Computed values

Fe-Pt-Pd compound Fe2PtPd (Pmm2) / PBEsol / density of states within about 0.4 eV of the Fermi level: 0.833 states/eV per atom / spin polarisation near the Fermi level: -45.61 % / largest spin moment on one atom: 2.976 μB
InScB2S6 (R-3) / r2SCAN / volume: 19.4 Å³/atom
InGaSbBi (R3m), +3% biaxial strain in the (10-10) plane, other dimensions held / PBEsol / mean distance to the nearest neighbour: 2.804 Å / shortest distance from In to its first shell of neighbours: 2.888 Å / longest distance from In to its first shell of neighbours: 2.902 Å
In3TeSeS (Cm), +1% biaxial strain in the (100) plane / PBE+D3(BJ) / volume: 31.1 Å³/atom
palladium nickel silicide PdNiSi2 (Pmn21) / MACE-MPA-0 (machine-learned potential) / bulk modulus: 159 GPa
Mo2Se3Te (Pmn21) / PBE+D3(BJ) / hole mass (harmonic mean over directions): 1.038 m_e
hafnium molybdenum selenide HfMoSe5 (I4mm), at 2 GPa / PBEsol / calculated band gap: 0.00 eV
lead zirconium titanium oxide Pb3ZrTi2O9 (Cmmm) / MACE-MPA-0+D3(BJ) (machine-learned potential) / lowest optical phonon at the zone centre (negative if imaginary): -177.6 cm⁻¹
chromium manganese phosphide Cr2MnP3 (P-3m1) / SCAN (remark: doubtful) / magnetic moment: 0.26 μB/atom
perovskite strontium stannate (Pnma) / MACE-MPA-0 (machine-learned potential) / energy relative to the Pm-3m structure: -45.27 meV/atom
Pd2TeSeS2, free-standing 2D crystal, +2% biaxial strain in its plane / PBE (remark: doubtful) / electron affinity: 4.35 eV
LaAlO3 (lanthanum aluminate) (Imma) / PBEsol (remark: without LO-TO splitting) / highest zone-center phonon: 755 cm-1
indium gallium aluminum phosphide InGaAl2P4 (P-42m), -2.4% uniaxial strain along [001] / HSE06@PBE / calculated smallest direct gap: 2.380 eV
magnesium zinc oxide Mg3ZnO4 (Cmmm) / PBE / energy relative to the P4/mmm structure: -1.67 meV/atom
tungsten molybdenum sulfide WMo3S8 (P-6m2), -1% biaxial strain in the (0001) plane / WC / calculated smallest direct gap: 1.684 eV
Bi2Sb4Se3Te6, free-standing 2D crystal, +4% biaxial strain in its plane / PBE / calculated smallest direct gap: 0.519 eV
cadmium manganese oxide CdMn2O3 (C2/m), spins ferromagnetic / PBEsol / density of states within about 0.4 eV of the Fermi level: 0.213 states/eV per atom / spin polarisation near the Fermi level: 37.30 % / largest spin moment on one atom: 4.445 μB
zinc-blende ZnS (F-43m), +1.6% uniaxial strain along [111] / PBEsol (remark: without LO-TO splitting) / highest zone-center phonon: 278 cm-1 [measured: unstrained ZnS (F-43m): highest zone-centre phonon 277 cm⁻¹ (Raman scattering at room temperature)]
tantalum niobium nitride TaNb2N3 (P21/m), +1% uniaxial strain along [001] / r2SCAN / calculated band gap: 0.00 eV
SrB2VO6 (R-3) / PBE+U / magnetic moment: 0.10 μB/atom
PbO (Pmn21), -0.8% biaxial strain in the (010) plane / rev-vdW-DF2 / lattice constant a: 3.500 Å / lattice constant b: 6.090 Å / lattice constant c: 3.542 Å / density: 9.818 g/cm³ / mean distance to the nearest neighbour: 2.251 Å / shortest distance from Pb to its first shell of neighbours: 2.251 Å [measured: unstrained PbO (red, tetragonal (litharge), P4/nmm): density 9.35 g/cm³ (303 K, X-ray)]
SnGeF8, free-standing 2D crystal / HSEsol / electron affinity: 6.25 eV
Ti-Ta-Ru-Co compound TiTaRuCo (P4mm) / LDA (VWN) / magnetic moment: 0.22 μB/atom
MgZn2S2Se (P3m1) / SevenNet-0 (machine-learned potential) / volume: 22.3 Å³/atom